r2SCAN meta-GGA predicts that Ag3SeF2 (space group Immm) has a DOS within ~0.2 eV of E_F of 0.247 states/eV per atom.
MS-B86bl gives NbHf (space group Cmmm) a DOS within ~0.2 eV of E_F of 1.591 states/eV per atom and a mean carrier speed at the Fermi energy of 4.279 10⁵ m/s.
optB86b-vdW predicts that PdNi2S4 (space group Cmmm) (at a pressure of 6 GPa) has a DOS within ~0.2 eV of E_F of 0.551 states/eV per atom.
r2SCAN meta-GGA gives NbV2Sb (space group Ama2) (constrained to the Ti2NbSb lattice) a DOS within ~0.2 eV of E_F of 0.601 states/eV per atom.
r2SCAN+D3(BJ)-ATM gives ZnCu2Sc3 (space group P4/mmm) (uniaxial strain ε = +1% along [110]) a DOS within ~0.2 eV of E_F of 0.622 states/eV per atom, an energy relative to the unstrained structure of 0.745 meV/atom and an applied uniaxial stress (σ > 0 for tension) of 1.243 GPa.
SCAN gives Y4PSb3 (space group Cmmm) (on the lattice of Sc4PSb3) a DOS within ~0.2 eV of E_F of 0.128 states/eV per atom.
HSE06 hybrid DFT gives Sc2AsSe (space group Pmmn) a DOS within ~0.2 eV of E_F of 0.247 states/eV per atom.
DFT-LDA predicts that PtMgSi (space group F-43m) has a DOS within ~0.2 eV of E_F of 0.431 states/eV per atom, a mean carrier speed at the Fermi energy of 9.048 10⁵ m/s, a G_Hill of 30.92 GPa, a polycrystalline Young's modulus (Hill) of 85.67 GPa, an elastic modulus C11 of 170.6 GPa and an elastic modulus C12 of 101.8 GPa.
DFT-LDA gives Y2Ru3Cu (space group R-3m) a DOS within ~0.2 eV of E_F of 1.005 states/eV per atom.
HSE06 hybrid DFT predicts that Ga3ZnPt2Mg3 (space group P-62m) has a DOS within ~0.2 eV of E_F of 0.236 states/eV per atom.
WC predicts that WTiRh6 (space group P-6m2) has a DOS within ~0.2 eV of E_F of 0.692 states/eV per atom.
HSE06 hybrid DFT predicts that Si2CGe (space group Pmm2) (uniaxial strain ε = -2.25% along [010]) has a DOS within ~0.2 eV of E_F of 0.025 states/eV per atom and an applied uniaxial stress (σ > 0 for tension) of -5.256 GPa.
DFT (PBEsol) predicts that TiW2Si2C5 (space group R3m) (uniaxial strain ε = +1% along [0001]) has a DOS within ~0.2 eV of E_F of 0.357 states/eV per atom, an energy relative to the unstrained structure of 1.208 meV/atom and an applied uniaxial stress (σ > 0 for tension) of 3.437 GPa.
AM05 predicts that molybdenum (space group Im-3m) (uniaxial strain ε = +3% along [001]) has a DOS within ~0.2 eV of E_F of 0.638 states/eV per atom, a mean carrier speed at the Fermi energy of 7.772 10⁵ m/s, an unscreened plasma energy averaged over polarisation directions of 8.638 eV, an intraband plasma frequency ω_p (E ∥ ab) of 8.664 eV, a Drude ħω_p (c-axis component) of 8.585 eV and an orientation-averaged ρλ product of 6.006 10⁻¹⁶ Ω m². Experiment gives Mo (Im-3m) a product of resistivity and mean free path of 6.2 10⁻¹⁶ Ω m² (film, 295 K, by Fuchs' model, Fuchs-Sondheimer fit of resistivity against thickness). Experiment gives unstrained Mo (Im-3m) a plasma energy of 5.78 eV (from infrared Drude fit, optical), a plasma energy of 7.2 eV (295 K, Drude fit) and a plasma energy of 7.46 eV (Drude fit by eye to infrared optical constants).
HSE06 hybrid DFT gives AlAuInSc (space group Pmmm) (constrained to the ScInGaAl lattice) a DOS within ~0.2 eV of E_F of 0.345 states/eV per atom.
r2SCAN meta-GGA gives CoAlB (space group P4/nmm) a DOS within ~0.2 eV of E_F of 0.364 states/eV per atom, an unscreened plasma energy averaged over polarisation directions of 5.358 eV, an intraband plasma frequency ω_p (E ∥ ab) of 5.500 eV, a Drude ħω_p (c-axis component) of 5.064 eV, an orientation-averaged ρλ product of 10.35 10⁻¹⁶ Ω m² and a product of resistivity and electron mean free path in the ab plane of 10.02 10⁻¹⁶ Ω m².
WC predicts that InCa3O (space group Pm-3m) (at a pressure of 4 GPa) has a DOS within ~0.2 eV of E_F of 0.738 states/eV per atom.
vdW-DF-cx gives PtRhZr (space group P6_3/mmc) (constrained to the TiRhPt lattice) a DOS within ~0.2 eV of E_F of 0.529 states/eV per atom.
HSE06 hybrid DFT predicts that La4O (space group Pm-3m) has a DOS within ~0.2 eV of E_F of 0.846 states/eV per atom.
AM05 predicts that Si3Se4 (space group C2/m) has a DOS within ~0.2 eV of E_F of 0.285 states/eV per atom.
HSE06 hybrid DFT gives Al2ZnAgCa (space group Imm2) a DOS within ~0.2 eV of E_F of 0.373 states/eV per atom.
r2SCAN meta-GGA predicts that TaW2Cr (space group Imm2) has a DOS within ~0.2 eV of E_F of 0.404 states/eV per atom and a mean carrier speed at the Fermi energy of 6.698 10⁵ m/s.
PBEsol+SOC gives RhIrCaO6 (space group P312) (remark: doubtful) a DOS within ~0.2 eV of E_F of 0.843 states/eV per atom, a largest local magnetic moment (spin contribution) of 0.236 μB and a maximum absolute site-resolved orbital moment m_orb of 0.022 μB.
HSEsol predicts that Al2Ga2YLa (space group P-3m1) has a DOS within ~0.2 eV of E_F of 0.446 states/eV per atom.